Simulation summary

According to DFT-PBEsol, rock-salt BaSe in Fm-3m has a unit-cell edge length a of 6.579 Å, a crystal density of 5.046 g/cm³, a ⟨d_NN⟩ of 3.289 Å and a minimum distance between any two atoms of 3.289 Å. Measurements on BaSe (Fm-3m) find a = 6.6 Å and a density of 5.02 g/cm³ (B1).

According to SevenNet-l3i5 (machine-learned potential), orthorhombic KRb3Hg2O4 in Amm2 has a shear modulus (VRH average) of 10.85 GPa, an isotropic Young's modulus in the Voigt–Reuss–Hill (VRH) scheme of 27.91 GPa and a highest Gamma-point phonon wavenumber of the calculated cell of 604.4 cm^-1.

According to DFT-HSE06, the (11-20) surface of Al2SbP in R3m (8.2 Å film) has a calculated band gap of 1.50 eV.

At the PET-OMAD-S (machine-learned potential) level, Y2ScGaN4 in R3m shows a volume per atom of 12.2 Å3/atom.

According to HSE06@PBE, CuPt-ordered GaP0.5As0.5 has a calculated band gap of 1.47 eV. When GaP0.5As0.5 (alloy, F-43m) is measured, the band gap is 2.0 eV (300 K).

According to DFT-r2SCAN, Mg3ZnS4 in P-1 has a volume per atom of 17.2 Å3/atom.

At the optB86b-vdW level, TiMo in Cmmm shows a near-Fermi-level density of states (DOS, window half-width ≈ 0.2 eV) of 1.227 states/eV per atom and a mean carrier speed at the Fermi energy of 4.379 10⁵ m/s.

According to DFT-PBEsol, rhombohedral BaScAlB2O7 in R3 has an electron effective mass m* of 0.57 m0.

According to rigid-ion Morse (force field), Si3GeO8 in C2 has a volume per atom of 14.5 Å3/atom.

At the BLYP level, orthorhombic HfGeO4 (100) in Cmmm (6.6 Å film) shows a conduction band minimum below the vacuum level of 6.29 eV.

According to PBE0@PBE, wurtzite ZnO (10-10) in P63mc (11.4 Å film) has an ionisation energy of 7.77 eV. In the lab, it shows an ionisation energy of 8 eV ((10-10) face).

At the DFT-r2SCAN level, a freestanding sheet of trigonal TiS2 in P-3m1 (1 layer) shows an ionisation energy of 5.89 eV.

According to DFT-PBE, monoclinic AlBP2 (010) in Cm (5.0 Å film) has an E_vac − E_F of 4.92 eV.

At the DFT-PBEsol level, Br substituting for S in PbS2 in I4/mcm (1 in 16) shows a calculated E_LUMO − E_HOMO of 0.000 eV.

According to DFT-PBE, rhombohedral Sc3BiO6 in R3 has a ΔH_f of -2.91 eV atom⁻¹.

According to DFT-PBEsol, Y2C electride in R-3m has a volume per atom of 22.3 Å3/atom. In experiments on it, the volume is 22.71 Å³/atom (diffraction).

At the PBE+D3(BJ) level, a sheet of NbS2 in P63/mmc (3 layers) shows a cleaving energy of 0.63 J/m^2.

At the DFT-PBE level, the (10-10) surface of wurtzite InSb in P63mc (12.1 Å film) shows a conduction band minimum below the vacuum level of 4.05 eV. Experiment gives InSb (zincblende, F-43m) an electron affinity of 4.72 eV (300 K).

According to RPBE, rhombohedral YAlO3 in R-3c has a ΔH_f of -3.06 eV atom⁻¹. In the lab, YAlO3 (perovskite, Pnma) shows a formation enthalpy of -1813.4 kJ/mol (298 K).

At the DFT-PBE level, a sheet of Hf2TeSe3 (remark: doubtful: the gap is so narrow that the bands may be crossed or inverted) shows a calculated band gap of 0.06 eV.

According to revPBE+D3(BJ), a (010) thin film of Ga3Sn (about 8 Å thick (on the ordered crystal's own axes), with Pb for the outermost Sn) has an E_vac − E_F of 3.90 eV.

According to rev-vdW-DF2, LaSn2Pb in P4/mmm has a longitudinal wave velocity of the polycrystalline aggregate of 3.111 km/s, a polycrystalline transverse sound velocity of 1.618 km/s and a Debye temperature (elastic) of 173.8 K.

At the DFT-PBEsol level, Li_Ge in a sheet of GeTiO3 (1 in 6) shows a calculated max. energy gap near E_F of 0.984 eV and a calculated E_LUMO − E_HOMO of 0.515 eV.

According to r2SCAN+D3(BJ), N_S (next to 3 W) in trigonal WVS2Se2 in P3m1 (1 in 8) has a substitution energy of 1.64 eV.